First-principles data

When D022 VAl3 ((001) in-plane biaxial strain of +3%) is calculated with r²SCAN, the volume is 15.1 Å³/atom.
We ran GGA-PBE on Mo2ZrCN2 [P3m1, No. 156] (at the lattice parameters of Hf2ZrCN2) and found that its calculated band gap is 0.00 eV.
When NiAs-type SnCu [P63/mmc] (at 4 GPa) is calculated with SevenNet-l3i5 (machine-learned potential), the lowest optical phonon at the zone centre (negative if imaginary) is 103.8 cm⁻¹.
When L12 TaRh3 is calculated with GGA-PBEsol, the bulk modulus is 294 GPa.
When Zn2SSe [P-4m2, No. 115] ((001) in-plane biaxial strain of +4.5%) is calculated with GGA-PBEsol, the transverse speed of sound in a polycrystal is 2.527 km/s and the elastic Debye temperature is 302.8 K.
When the copper nickel silicide CuNi2Si [Fm-3m, No. 225] is calculated with SevenNet-0 (machine-learned potential), the volume is 11.1 Å³/atom.
We ran GGA-PBEsol on Be [P63/mmc, No. 194] (+1.2% [0001] uniaxial strain) (remark: doubtful) and found that its phonon-limited resistivity at 300 K is 3.6 μΩ cm. Experiment gives unstrained Be (α hcp, P63/mmc) a resistivity of 4 μΩ cm (293 K).
We ran GGA-PBE on the niobium zirconium nitride NbZr3N4 [P4/mmm, No. 123] and found that its volume is 11.9 Å³/atom.
When Pb4Te3S [Pm-3m, No. 221] is calculated with GGA-PBEsol (remark: doubtful: the cell and its end members may not have kept one structure), the energy of mixing from PbTe and PbS in the Fm-3m structure is 58.42 meV/atom.
When L12 ScIn3 is calculated with GGA-PBE, the density of states within about 0.2 eV of the Fermi level is 0.498 states/eV per atom.
When ZrTiNi2Sn2 [P-4m2] is calculated with PET-OMAD-S (machine-learned potential), the bulk modulus is 121 GPa.
When Heusler ZrCu2Al [Fm-3m, No. 225] is calculated with r²SCAN+SOC, the density of states within about 0.2 eV of the Fermi level is 0.292 states/eV per atom and the mean Fermi velocity is 7.695 10⁵ m/s.
We ran revPBE on fcc Ca and found that its volume is 41.9 Å³/atom. Experiment gives it a volume of 43.93 Å³/atom (298 K, diffraction).
When GaAlN2 [P3m1] (+1% biaxial strain in the (11-20) plane) is calculated with GGA-PBEsol, the lattice constant a is 3.167 Å, the lattice constant c is 5.151 Å, the density is 4.666 g/cm³, the mean distance to the nearest neighbour is 1.919 Å, the shortest distance from Ga to its first shell of neighbours is 1.941 Å and the longest distance from Ga to its first shell of neighbours is 1.975 Å.
We ran GGA-PBEsol on the scandium titanium nitride ScTi3N4 [Pm-3m, No. 221] and found that its density is 5.229 g/cm³, its mean distance to the nearest neighbour is 2.133 Å, its lattice constant a is 4.267 Å, its mean distance from Ti to its 6 nearest neighbours is 2.133 Å and its mean distance from Sc to its 6 nearest neighbours is 2.133 Å.
When zinc-blende GaAs (pressurized to 3 GPa) is calculated with GW (G0W0 from LDA), the calculated band gap is 1.32 eV. When GaAs (zincblende, F-43m) at ambient pressure is measured, the band gap is 1.42 eV (300 K, spectroscopic ellipsometry).